Simulation summary

crystal, space group, system, theory, remark, volume per atom [Å^3/atom], measured
CuO (copper monoxide), "P4₂/mmc, #131", -, DFT-r2SCAN, -, 10.7, CuO (C2/c): volume 10.13 Å³/atom (diffraction)
SnPtS₂Se₂, "Pm, #6", under uniaxial strain of -1.2% in the [010] direction, PBE+D3(BJ), -, 21.4, -
SnSiGe2, Pmm2, at 4 GPa, GFN1-xTB (tight binding), -, 24.3, -
B27 titanium monosilicide, -, under uniaxial strain of +2% in the [001] direction, DFT-r2SCAN, -, 14.9, -
Sr₂CuWSe₆, "Fm-3m, #225", -, DFT-PBE, -, 25.2, -
SnSi3, P3m1, at 2 GPa, DFT-PBEsol, -, 22.7, -
WSTe, "P-6m2, #187", under uniaxial strain of +1% in the [1-100] direction, PBE+D3(BJ), -, 20.6, -
ordered GaSe₀.₇₅S₀.₂₅, "R3m, #160", -, PBE+D3(BJ), -, 23.7, -
Zn₃Pt₃Si₂, "Pmmm, #47", at p = 4 GPa, SevenNet-0 (machine-learned potential), doubtful: it relaxed to a cell whose proportions differ from the given one's by over 8%, 14.3, -
ordered GaSe₀.₂₅S₀.₇₅, "P3m1, #156", +1.5% biaxial strain parallel to (0001), PET-MAD-S 1.6+D3(BJ) (machine-learned potential), -, 22.6, -
CdZnSi2O6, R3, -, DFT-PBEsol, -, 9.8, -
Ce₂SrPbO₆, "R3, #146", -2% biaxial strain parallel to (11-20), DFT-PBEsol, -, 15.8, -
Hf2ZrTiS8, P-42m, at 10 GPa, DFT (LDA), -, 17.5, -
Ga₂Al₂B₃As₇, "I-4m2, #119", under uniaxial strain of +1.2% in the [100] direction, PET-MAD-S 1.6 (machine-learned potential), -, 18.8, -
BiTeCl (bismuth tellurium chloride), "P6₃mc, #186", under uniaxial strain of +1.5% in the [0001] direction, rVV10, -, 33.9, -
ordered Al₀.₇₅In₀.₂₅, "I4/mmm, #139", -1% biaxial strain parallel to (001), DFT-PBEsol, "doubtful: the k-mesh, or the interpolation on it, may be too coarse", 18.5, -